First-principles data

With PBEsol, we obtain for Sc3RuPt2 (P4/mmm) a compression modulus of 158 GPa.
With r²SCAN+D3(BJ), we obtain for Hf2ZrS2Se4 (C2/m) a reciprocal of the direction-averaged inverse hole effective mass of 0.402 m₀.
Calculations on Pt₃Pd₃La₄Y₂ (I4/mmm, tetragonal) (fixed Ca₂La₄Pd₃Pt₃ cell) with HSEsol yield an electronic density of states near the Fermi level (within about 0.4 eV) of 0.600 states/eV per atom.
With r2SCAN, we obtain for Pt₂S₂SeTe (P3m1, trigonal) an electronic density of states near the Fermi level (within about 0.2 eV) of 0.176 states/eV per atom.
Calculations on CuCa₂O₃ (Immm, orthorhombic) with r2SCAN (remark: without LO-TO splitting) yield a top zone-centre optical mode of 659 1/cm. As measured, it has a highest zone-centre phonon of 670 cm⁻¹ (powder, FTIR transmission).
With r²SCAN+D3(BJ), we obtain for InHBr₂ (P6₃/mmc, hexagonal) a calculated density of 5.451 g/cm3, a mean nearest-neighbour distance of 2.507 Å, a unit-cell edge length a of 3.666 Å, a c-axis length of 14.43 Å and an average distance from the In site to its 3 nearest neighbors of 2.116 Å.
Calculations on SnGeO₄ (Cmmm, orthorhombic) ((001) plane strained biaxially by +3%, remaining dimensions unchanged) with evGW@r²SCAN yield a theoretical VBM–CBM gap of 2.93 eV.
Calculations on GaAlP₂O₈ (C2, monoclinic) with BEEF-vdW yield a formation energy from the elements of -2.43 eV atom⁻¹.
Calculations on β-TeO₃ ((101̄0) plane strained biaxially by +1.6%, remaining dimensions unchanged) with PBEsol (remark: doubtful) yield a mean clamped-ion dielectric constant of 5.527 and a directionally averaged long-wavelength refractive index of 2.351.
With MACE-MPA-0 (machine-learned potential), we obtain for hexagonal Li₃P (P6₃/mmc, hexagonal) (at 3 GPa) a volume of 13.8 Å3/atom. When Li3P (P63/mmc) at ambient pressure is measured, the volume is 14.63 Å³/atom (167 K, diffraction).
With HSE06, we obtain for AlLiCs₂Cl₆ (Fm3̄m, cubic) ((111) plane strained biaxially by +1.5%) a theoretical VBM–CBM gap of 5.28 eV.
With r2SCAN, we obtain for GaCoRuGe (F4̄3m, cubic) a unit-cell edge length a of 5.880 Å, a calculated density of 9.880 g/cm3 and a mean nearest-neighbour distance of 2.546 Å.